Simulation summary

Crystal & Space group & Case & Theory & Remark & Result & experiment \\
\hline
CaO$_{11}$Ta$_4$ & P6$_3$22 & Hf atom occupying a Ta lattice site ($\mathrm{Hf_{Ta}}$) (site 2 of 2), sublattice concentration 1/8 & r²SCAN0 & - & calculated gap between filled and empty levels 3.046 eV; net spin moment of the cell 1 μB; largest spin moment on one atom 0.427 μB & - \\
LaRh$_2$Zn$_5$ & Immm & In atom occupying a Zn lattice site ($\mathrm{In_{Zn}}$) (9-fold site), sublattice concentration 1/20 & r²SCAN+SOC & - & density of states within about 0.4 eV of the Fermi level 0.455 states/eV per atom & - \\
ZrVO4 & P2/c & neutral O vacancy (3-fold site), 24-atom cell, from the pure elements & r²SCAN+D3(BJ)-ATM & doubtful: it includes the strain energy of another functional's geometry & defect formation energy 4.7 eV & - \\
copper bismuth oxide (Bi$_2$CuO$_4$) & P4/ncc & - & AM05 & not the ground state; doubtful: the moment doesn't fit the electron count, so bands are partly filled on this k-mesh & largest spin moment on one atom 0.442 μB & ordered moment 0.93 μB (for Cu, 1.5 K, neutron powder diffraction) \\
PPdRu & F$\bar{4}$3m & - & SCAN+rVV10 & - & density of states within about 0.2 eV of the Fermi level 0.380 states/eV per atom; mean Fermi velocity 7.481 10⁵ m/s & - \\
(100) Mg$_5$Se$_4$Te surface & I$\bar{4}$m2 & 4.3 Å thick layer & WC & - & electron affinity 3.0 eV & - \\
MoSe$_4$Te$_4$W$_3$ & P$\bar{6}$m2 & neutral Se vacancy ($\mathrm{V_{Se}}$) (next to 3 Mo), 48 atoms per supercell & rVV10 & doubtful & net spin moment of the cell 0.125 μB; largest spin moment on one atom 0.041 μB & - \\
ferroelectric lithium niobate & R3c & Te atom occupying a Nb lattice site ($\mathrm{Te_{Nb}}$), 25% Te substitution & SCAN & - & calculated widest gap near the Fermi level 2.059 eV; calculated gap between filled and empty levels 0.000 eV & undoped LiNbO3 (R3c): optical gap 3.8 eV (optical absorption) \\
AlAs$_4$Ga$_5$P$_2$ & C2/m & - & DFT (r2SCAN) & - & energy of formation -0.1 eV/atom & - \\
CuGaTe$_4$Zn$_2$ & I$\bar{4}$2m & Se atom occupying a Te lattice site ($\mathrm{Se_{Te}}$), sublattice concentration 1/20 & SG4 & doubtful: it includes the strain energy of another functional's geometry & substitution energy -0.4 eV & - \\
AlIr$_2$Mg & P4/mmm & - & DFT (r2SCAN) & - & volume 14 Å³/atom & - \\
Ru3PtGeSi3 & - & (110) film, about 11 Å thick, with Pb for the outermost Si & DFT (LDA) & - & work function 4.2 eV & - \\
CuN$_3$C$_3$H$_4$Cl & P$\bar{1}$ & neutral Cu self-interstitial ($\mathrm{Cu_{i}}$), 24 atoms per supercell & rVV10 & - & calculated widest gap near the Fermi level 1.191 eV; calculated gap between filled and empty levels 0.127 eV & - \\
AlY$_4$Zn$_3$ & Pmmm & neutral Al vacancy ($\mathrm{V_{Al}}$), 32 atoms per supercell & hybrid DFT (HSE06) & - & density of states within about 0.4 eV of the Fermi level 0.643 states/eV per atom & - \\
Mg$_2$PtSr & R3m & Fe atom occupying a Pt lattice site ($\mathrm{Fe_{Pt}}$), sublattice concentration 1/8 & DFT (PBEsol) & - & density of states within about 0.4 eV of the Fermi level 0.641 states/eV per atom; spin polarisation near the Fermi level -11.97 %; net spin moment of the cell 1.994 μB; largest spin moment on one atom 2.413 μB & - \\
D022 niobium trialuminide & - & Be atom occupying an Al lattice site ($\mathrm{Be_{Al}}$) (site 2 of 2), sublattice concentration 1/27 & r²SCAN+rVV10 & - & density of states within about 0.4 eV of the Fermi level 0.200 states/eV per atom & - \\
Cl$_3$I$_3$K$_2$Mn & Fmm2 & - & DFT (r2SCAN) & doubtful: the cell and its end members may not have kept one structure & energy of mixing from K2MnCl6 and K2MnI6 in the Fm-3m structure 18.59 meV/atom & - \\
Pd3Au4 & Immm & (010) surface, 9.8 Å film & MS0 & doubtful: it includes the strain energy of another functional's geometry & surface energy 1.5 J/m2 & - \\
tausonite (strontium titanate) & - & - & M08-SO & - & calculated widest gap near the Fermi level 6.502 eV; calculated gap between filled and empty levels 6.502 eV & band gap 3.2 eV (bulk) \\
AgInSn2 & P4/mmm & (110) surface, 11.7 Å film & DFT (r2SCAN) & - & work function 4.2 eV & - \\
(010) AlCuSTe surface & Cc & 11.9 Å thick layer & SevenNet-l3i5 (machine-learned potential) & - & surface energy 0.3 J/m2 & - \\
BaZn2Al & R-3m & (11-20) surface, 8.8 Å film & GAM & - & calculated band gap 0.0 eV & - \\
ZrSn3Se8 & P2/m & - & HSE06+D3 & - & lattice constant a 9.072 Å; lattice constant b 3.797 Å; lattice constant c 9.286 Å; density 5.607 g/cm³; mean distance to the nearest neighbour 2.686 Å; β of the conventional cell 92.34 ° & - \\
HfPtS$_3$Se & Pm & 2D slab, 1 ML & GLLB-SC & - & mean electron mass 0.39 m_e & - \\